{"formula": "Pt6CoMo", "sg": "#123", "xc": "LDA (VWN)", "remark": "not the ground state", "density of states within about 0.4 eV of the Fermi energy [states/eV per atom]": 1.261, "largest single-site spin moment (m_max) [Bohr magnetons]": 1.878}
{"formula": "Ga2SiSe", "sg": "#8", "xc": "HSEsol", "remark": "doubtful: it includes the strain energy of another functional's geometry", "energy relative to the ordered I-42d structure [meV atom⁻¹]": 57.31}
{"formula": "CdSnMg2S4", "sg": "#12", "case": "on the lattice of Mg2SnCdSe4", "xc": "GGA-PBEsol", "calculated energy band gap [eV]": 0.81}
{"formula": "Ni3W", "sg": "#59", "xc": "HSE03", "compression modulus [GPa]": 270}
{"formula": "Cr2TiB4", "sg": "#71", "xc": "MACE-MPA-0 (machine-learned potential)", "remark": "without LO-TO splitting", "highest Γ-point phonon frequency [1/cm]": 837}
{"formula": "In4SeS", "sg": "#166", "xc": "HSE", "density of states within about 0.4 eV of the Fermi energy [states/eV per atom]": 0.298}
{"formula": "Sn4Pb2Se5Te", "sg": "#156", "xc": "PET-OMAD-S (machine-learned potential)", "compression modulus [GPa]": 46}
{"formula": "GeSi13", "sg": "#8", "case": "-0.8% uniaxial strain along [010]", "xc": "GFN1-xTB (tight binding)", "reciprocal of the direction-averaged inverse hole effective mass [m_0]": 0.291}
{"formula": "RuMn", "sg": "#74", "case": "on the lattice of VRu", "xc": "BEEF-vdW", "magnetic moment [μ_B/atom]": 1.62}
{"formula": "Au2Ni6La4SiGe7", "sg": "#121", "xc": "HSE", "formation energy from the elements [eV atom⁻¹]": -0.73}
{"formula": "Cu3Ni4Co", "sg": "#65", "xc": "EAM (force field)", "mean atomic volume [Å3/atom]": 11.3}
{"formula": "RhCo3Ni2Cu6", "sg": "I4/mmm", "xc": "HSE", "density of states within about 0.4 eV of the Fermi energy [states/eV per atom]": 0.246, "degree of spin polarisation around E_F [%]": -3.60, "largest single-site spin moment (m_max) [Bohr magnetons]": 2.547}
{"formula": "CoIrMnGe", "sg": "#216", "xc": "GGA-PBEsol", "mean atomic volume [Å3/atom]": 12.7}
{"formula": "Mn2Hg2SeTe3", "sg": "#156", "case": "on the lattice of Hg2Zn2SeTe3", "xc": "r²SCAN", "density of states within about 0.2 eV of the Fermi energy [states/eV per atom]": 0.037, "degree of spin polarisation around E_F [%]": 54.69, "largest single-site spin moment (m_max) [Bohr magnetons]": 4.416}
{"formula": "Ag2Nb", "sg": "#71", "case": "on the lattice of NbPd2", "xc": "GGA-PBEsol", "calculated energy band gap [eV]": 0.00}
{"formula": "AlSCl", "sg": "#160", "case": "+1.6% uniaxial strain along [11-20]", "xc": "HSE06+D3", "average transverse strain [%]": -0.357}
{"formula": "VPt3", "sg": "Pmmn", "xc": "MEAM (force field)", "modulus of rigidity (Hill average) [GPa]": 101.0, "VRH-averaged elastic modulus E [GPa]": 270.5, "relative energy vs. the Pm-3m polymorph [meV atom⁻¹]": -67.75, "Hill-averaged Poisson ratio": 0.339, "polycrystalline P-wave velocity [km/s]": 4.781, "transverse elastic wave velocity in the polycrystal [km/s]": 2.357}
{"formula": "Ga4Fe", "sg": "#123", "xc": "r²SCAN", "remark": "doubtful", "ω_max(Γ) of the simulation cell [1/cm]": 253.4}
{"formula": "Ir3Ni2", "sg": "I4/mmm", "xc": "PET-OMat-S (machine-learned potential)", "compression modulus [GPa]": 273}
{"formula": "Pb4Ni3Pt2", "sg": "#156", "xc": "HSE", "density of states within about 0.2 eV of the Fermi energy [states/eV per atom]": 0.372}
{"formula": "AuRb2Cs2Br2Cl", "sg": "#10", "xc": "r²SCAN", "mean atomic volume [Å3/atom]": 44.1}
{"formula": "CdSn2Pb3Te6", "sg": "#12", "case": "at 1 GPa", "xc": "HSE", "calculated E_g (direct) [eV]": 0.873}
{"formula": "RhSbTe", "sg": "#31", "xc": "LAK", "reflectance at 589 nm [%]": 51.84, "589 nm refractive index": 4.837, "k at 589 nm": 2.471, "193 nm refractive index": 1.507, "k at 193 nm": 1.673}
{"formula": "Tl-2212 (Tl2Cu2CaBa2O8)", "case": "+1.6% uniaxial strain along [100]", "xc": "PET-MAD-S 1.6 (machine-learned potential)", "strain energy E_s [meV atom⁻¹]": 1.500, "longitudinal stress in uniaxial tension (+) or compression (−) [GPa]": 2.008}
{"formula": "BiHg2SbO6", "sg": "#148", "xc": "GGA-PBEsol", "mean atomic volume [Å3/atom]": 14.0}
{"formula": "W", "sg": "Fd-3m", "case": "+2.25% biaxial strain in the (001) plane", "xc": "EAM (force field)", "mean atomic volume [Å3/atom]": 17.3, "expt.": "unstrained W (Im-3m): volume = 15.85 Å³/atom (diffraction)"}
{"formula": "BaPO3", "sg": "#225", "xc": "GGA-PBEsol", "mean atomic volume [Å3/atom]": 11.9}
{"formula": "LaRuCoSi2", "sg": "I-4m2", "xc": "AM05", "remark": "doubtful: it includes the strain energy of another functional's geometry", "formation energy from the elements [eV atom⁻¹]": -0.82}
{"formula": "BiInKCs", "sg": "#160", "case": "at 2 GPa", "xc": "LAK", "mean atomic volume [Å3/atom]": 41.1}
{"formula": "Fe3Pt2Ni", "sg": "C2/m", "xc": "HSE", "mean atomic volume [Å3/atom]": 13.7}
{"formula": "stannite copper cadmium tin sulfide", "case": "-0.5% uniaxial strain along [110]", "xc": "HSE", "calculated energy band gap [eV]": 1.25, "expt.": "unstrained Cu2CdSnS4 (tetragonal, I-42m): band gap = 1.4 eV"}
{"formula": "Cu2ScLuO2Se2", "sg": "#99", "case": "at 5 GPa", "xc": "HSE", "(V − V_0)/V_0 [%]": -4.777}